Fe₂Al₉Si₄O₂₄ in C2/m, monoclinic was studied in r2SCAN+U, where its average Fe Bader charge equals 1.67 e, its average Al Bader charge equals 2.60 e, its average Si Bader charge equals 3.32 e and its average O Bader charge equals -1.67 e.
Ca₂Sb in P4/nmm, tetragonal was studied in r2SCAN+rVV10, where its volume equals 30.8 Å³/atom. In the lab, Ca2Sb (I4mm) shows a volume of 30.04 Å³/atom (diffraction).